Calculated properties

InAuS3 (space group C2/c, #15), -2.4% biaxial strain in the (100) plane; DFT-PBE; CBM effective mass 0.54 m_e
AlN (space group F-43m); PW91; CBM effective mass 0.38 m_e
InSbSeTe2, two-dimensional crystal; DFT-r2SCAN; CBM effective mass 0.30 m_e
Lu4C2TeSe (space group R3m, #160); r2SCAN+D3(BJ); CBM effective mass 0.39 m_e
RbSn2As3O12 (space group R-3, #148); DFT-r2SCAN; CBM effective mass 0.41 m_e
WMoSe2Te2 (space group Cm, #8); GLLB-SC; CBM effective mass 0.52 m_e
TiSn2S6 (space group P-3m1), +2.4% biaxial strain in the (0001) plane; PBE+D3(BJ) (remark: doubtful); CBM effective mass 0.45 m_e
K2NaCl3 (space group I4/mmm, #139), -2% biaxial strain in the (001) plane; WC; CBM effective mass 0.44 m_e
Cs3Cl2Br (space group Immm), -3.6% uniaxial strain along [100], other dimensions held; DFT-PBEsol; CBM effective mass 0.38 m_e
InAlO3 (space group R3, #146); LAK; CBM effective mass 0.30 m_e
HfGeO4 (space group P-4m2), on the lattice of HfVO4; DFT-PBE; CBM effective mass 0.23 m_e
CsKBrI (space group P4mm, #99); WC; CBM effective mass 0.36 m_e
SnSiO4 (space group Cmmm); DFT-PBEsol; CBM effective mass 0.24 m_e
CdMgTe2 (space group P3m1); DFT (LDA); CBM effective mass 0.11 m_e
GaAl2N2Sb (space group P21, #4); vdW-DF-cx; CBM effective mass 0.28 m_e
SnF2Br2 (space group Cmmm, #65); rVV10; CBM effective mass 0.33 m_e
In2GaAl4P7 (space group Imm2, #44), -0.5% biaxial strain in the (001) plane; DFT-PBE (remark: doubtful); CBM effective mass 0.35 m_e
MgZn2O3 (space group Cm, #8), +0.8% uniaxial strain along [100]; DFT (LDA); CBM effective mass 0.21 m_e
YLuAl2O6 (space group P-3m1, #164), +1.6% biaxial strain in the (0001) plane, other dimensions held; DFT-PBE (remark: doubtful); CBM effective mass 0.37 m_e
Al2PAs (space group R3m, #160), +1.5% uniaxial strain along [0001]; PBE+D3(BJ); CBM effective mass 0.33 m_e
MgNb2O6 (space group P21212, #18); DFT-PBEsol (remark: doubtful); CBM effective mass 1.64 m_e
MgZnSeTe (space group Pmm2, #25), +1.5% biaxial strain in the (001) plane; WC; CBM effective mass 0.13 m_e
Mo2SSe3 (space group P-3m1, #164), -0.75% biaxial strain in the (0001) plane; DFT (LDA); CBM effective mass 0.54 m_e
KLaSn2O6 (space group P4/mmm, #123); DFT-PBEsol; CBM effective mass 0.21 m_e
W4Se5Te3 (space group Cm, #8); optB88-vdW (remark: doubtful: the k-points may have missed a band edge, or a crossing of bands); CBM effective mass 0.47 m_e
MgCd2Zn2S5 (space group R3m, #160), at 4 GPa; WC; CBM effective mass 0.18 m_e
chalcopyrite MgSiP2 (space group I-42d, #122), +0.8% uniaxial strain along [001]; DFT-PBE; CBM effective mass 0.36 m_e
Cd5HgS6 (space group P3m1); DFT-PBEsol; CBM effective mass 0.09 m_e
Cd4S3Se (space group Pm, #6); DFT (LDA); CBM effective mass 0.10 m_e
Ga5AlN6 (space group R3, #146); DFT (LDA); CBM effective mass 0.20 m_e
Sc3In2N5 (space group R-3m, #166), at 8 GPa; DFT-PBEsol; CBM effective mass 0.60 m_e
CdGa2S4 (space group Fd-3m, #227), +2.4% uniaxial strain along [001]; AM05; CBM effective mass 0.11 m_e [observed: unstrained CdGa2S4 (I-4): electron mass 0.19 m_e (single crystal, in the basal plane, 10 K, analysis of measured exciton spectra)]